Computed values

Formula, Space group, measured, Theory, Result
AgN2Pd, "R-3m, rhombohedral", -, r²SCAN, volumetric mass density 8.004 g cm⁻³; average nearest-neighbor distance 2.048 Å; lattice constant a 3.062 Å; length of lattice vector c 18.57 Å; average nearest-neighbor distance at the 4-coordinate N site 2.054 Å
BN, F-43m, "density 3.48 g/cm³ (cubic (β)), a = 3.616 Å (c-BN, 298 K, X-ray structural analysis)", r²SCAN+rVV10, volumetric mass density 3.502 g cm⁻³; average nearest-neighbor distance 1.563 Å; lattice constant a 3.611 Å; closest interatomic contact involving boron 1.563 Å
CeSnO4, P4/mmm, -, HSE06, volumetric mass density 7.430 g cm⁻³; average nearest-neighbor distance 2.244 Å; mean nearest-neighbour (NN) distance of cerium for a coordination number of 8 2.314 Å; mean nearest-neighbour (NN) distance of tin for a coordination number of 8 2.230 Å
pseudobrookite-type MgO5Ti2, -, "density 3.58 g/cm³, a = 3.745, b = 9.728, c = 9.99 Å (diffraction, on the paper's own axes)", r²SCAN, volumetric mass density 3.659 g cm⁻³; average nearest-neighbor distance 1.886 Å; lattice constant a 3.729 Å; cell length b 9.725 Å; length of lattice vector c 10.01 Å; average nearest-neighbor distance at the 6-coordinate Ti site 1.976 Å
VNiSi, C2/m, -, r²SCAN, volumetric mass density 6.285 g cm⁻³; average nearest-neighbor distance 2.283 Å; lattice constant a 8.673 Å; cell length b 3.560 Å; length of lattice vector c 5.872 Å; conventional-cell β 126.6 deg
AlO3Sc, "Pm-3m, cubic", "AlO3Sc (perovskite, Pnma): density 4.28 g/cm³", r²SCAN, volumetric mass density 4.238 g cm⁻³; average nearest-neighbor distance 1.954 Å; lattice constant a 3.609 Å; average nearest-neighbor distance at the 12-coordinate Sc site 2.552 Å
RbCdIrI3BrCl2, P1, -, HSE06, volumetric mass density 4.626 g cm⁻³; average nearest-neighbor distance 2.616 Å; lattice constant a 6.926 Å; cell length b 7.062 Å; length of lattice vector c 7.738 Å; mean nearest-neighbour (NN) distance of bromine for a coordination number of 2 2.674 Å
Hg3S2Se, "C2/c, monoclinic", -, r²SCAN, volumetric mass density 7.643 g cm⁻³; average nearest-neighbor distance 2.389 Å; lattice constant a 7.335 Å; cell length b 13.23 Å; length of lattice vector c 7.299 Å; conventional-cell β 113.9 deg
HfSn2S6, P-31m, -, r²SCAN+D3(BJ), volumetric mass density 4.850 g cm⁻³; average nearest-neighbor distance 2.566 Å; lattice constant a 6.343 Å; length of lattice vector c 5.978 Å; average nearest-neighbor distance at the 6-coordinate Sn site 2.565 Å
NP, "P1, triclinic", -, rev-vdW-DF2, volumetric mass density 1.819 g cm⁻³; average nearest-neighbor distance 1.692 Å; lattice constant a 3.303 Å; cell length b 3.306 Å; average nearest-neighbor distance at the 3-coordinate P site 2.279 Å
InTiZr2, "P4/mmm, tetragonal", -, r²SCAN, volumetric mass density 6.700 g cm⁻³; average nearest-neighbor distance 3.044 Å; lattice constant a 3.076 Å; length of lattice vector c 9.038 Å; average nearest-neighbor distance at the 12-coordinate In site 3.188 Å
C3Hf3Mo2Ti, "P3m1, trigonal", -, r²SCAN, volumetric mass density 10.42 g cm⁻³; average nearest-neighbor distance 2.192 Å; lattice constant a 3.150 Å; length of lattice vector c 15.05 Å; average nearest-neighbor distance at the 3-coordinate Hf site 2.247 Å
Pb3ZnS2Se2, R3m, -, PBEsol, volumetric mass density 7.754 g cm⁻³; average nearest-neighbor distance 2.831 Å; lattice constant a 4.081 Å; length of lattice vector c 40.48 Å; average nearest-neighbor distance at the 6-coordinate Zn site 2.691 Å
Lu2O7Sn2, "C2/m, monoclinic", -, r²SCAN, volumetric mass density 6.820 g cm⁻³; average nearest-neighbor distance 1.992 Å; lattice constant a 6.743 Å; cell length b 9.495 Å; length of lattice vector c 5.424 Å; conventional-cell β 101.3 deg
Ir, "R-3m, rhombohedral", Ir (Fm-3m): density 22420 kg/m³ (at STP), r²SCAN, volumetric mass density 22.26 g cm⁻³; average nearest-neighbor distance 2.712 Å; lattice constant a 2.727 Å; length of lattice vector c 20.03 Å; closest interatomic contact involving iridium 2.712 Å
TiTaWAl, P4mm, -, r²SCAN, volumetric mass density 11.11 g cm⁻³; average nearest-neighbor distance 2.758 Å; mean nearest-neighbour (NN) distance of tantalum for a coordination number of 14 2.966 Å
Ba3Ca2SnS6, C2, -, r²SCAN, volumetric mass density 3.875 g cm⁻³; average nearest-neighbor distance 2.901 Å; lattice constant a 7.552 Å; cell length b 13.01 Å; length of lattice vector c 7.400 Å; conventional-cell β 108.7 deg
GeMg2O4, "Fd-3m, cubic", "density 4.38 g/cm³ (spinel), a = 8.225 Å (spinel)", r²SCAN, volumetric mass density 4.386 g cm⁻³; average nearest-neighbor distance 1.863 Å; lattice constant a 8.248 Å; mean nearest-neighbour (NN) distance of germanium for a coordination number of 4 1.782 Å
PPd2, "Fm-3m, cubic", -, r²SCAN, volumetric mass density 8.775 g cm⁻³; average nearest-neighbor distance 2.465 Å; lattice constant a 5.693 Å; average nearest-neighbor distance at the 4-coordinate Pd site 2.465 Å
Al4PAsSb2, Pmm2, -, HSE06, volumetric mass density 3.755 g cm⁻³; average nearest-neighbor distance 2.520 Å; lattice constant a 4.154 Å; cell length b 4.155 Å; length of lattice vector c 11.72 Å; average nearest-neighbor distance at the 4-coordinate Al site 2.545 Å
Ca3Se2Te, P-3m1, -, r²SCAN, volumetric mass density 3.972 g cm⁻³; average nearest-neighbor distance 3.024 Å; lattice constant a 4.304 Å; length of lattice vector c 10.57 Å; average nearest-neighbor distance at the 6-coordinate Ca site 3.048 Å
Nb2W5, R-3m, -, r²SCAN, volumetric mass density 16.00 g cm⁻³; average nearest-neighbor distance 2.756 Å; lattice constant a 4.523 Å; length of lattice vector c 19.41 Å; average nearest-neighbor distance at the 14-coordinate Nb site 2.955 Å
NNiSiY, "P4/nmm, tetragonal", -, r²SCAN, volumetric mass density 5.819 g cm⁻³; average nearest-neighbor distance 2.012 Å; lattice constant a 3.633 Å; length of lattice vector c 8.201 Å; average nearest-neighbor distance at the 5-coordinate Y site 2.522 Å
In4As3P, Cm, -, r²SCAN, volumetric mass density 5.342 g cm⁻³; average nearest-neighbor distance 2.604 Å; lattice constant a 15.88 Å; cell length b 4.275 Å; length of lattice vector c 7.403 Å; conventional-cell β 117.8 deg